Simulation summary

MACE-MPA-0 (machine-learned potential) gives Ni2AuSn intermetallic (space group #63) an atomic volume of 14.8 Å^3/atom. PET-OMAD-S (machine-learned potential) predicts that alpha-VIr (space group Cmmm) has an atomic volume of 13.4 Å^3/atom. As measured, VIr (Cmmm) has a volume of 13.67 Å³/atom (diffraction). DFT (r2SCAN) gives TiHfAu intermetallic (space group #129) an atomic volume of 18.8 Å^3/atom. rVV10 predicts that GeSH2 (space group #8) has an atomic volume of 19.0 Å^3/atom. HISS gives ScNbMoGa intermetallic (space group #99) an atomic volume of 17.6 Å^3/atom. DFT (PBEsol) predicts that Cu3PS4 (space group #31) (-1.5% (010) biaxial strain) has an atomic volume of 16.5 Å^3/atom. Measurements on unstrained Cu3PS4 (Pmn21) find a volume of 17.52 Å³/atom (diffraction). HISS predicts that HfTi3C2N2 (space group I4/mmm) has an atomic volume of 10.2 Å^3/atom. DFT (PBEsol) gives In4SbBi3 (space group #215) an atomic volume of 37.1 Å^3/atom. BEEF-vdW predicts that lead germanide (PbGe7) (space group #121) has an atomic volume of 26.6 Å^3/atom. SevenNet-0 (machine-learned potential) gives Au4In7Pd (space group P-43m) an atomic volume of 24.0 Å^3/atom. PET-OMat-S+D3(BJ) (machine-learned potential) gives Sr4LiB3N6 (space group #229) an atomic volume of 14.6 Å^3/atom. Experiment gives Sr4LiB3N6 (Im-3m) a volume of 14.80 Å³/atom (diffraction). r²SCAN+SOC predicts that MgBe3S3Se (space group #156) has an atomic volume of 17.1 Å^3/atom. optPBE-vdW predicts that HfZrSn2As2 (space group P4mm) has an atomic volume of 22.2 Å^3/atom. DFT (r2SCAN) predicts that indium tin antimonide (InSnSb) (space group #156) (uniaxially strained by -1.5% along [0001]) has an atomic volume of 29.4 Å^3/atom. DFT (LDA) predicts that molybdenum phosphide (MoP2) (space group #12) (under 6 GPa pressure) has an atomic volume of 13.8 Å^3/atom. DFT (PBEsol) gives Zn3Mg2Se4Te (space group #44) (under 4 GPa pressure) an atomic volume of 23.4 Å^3/atom.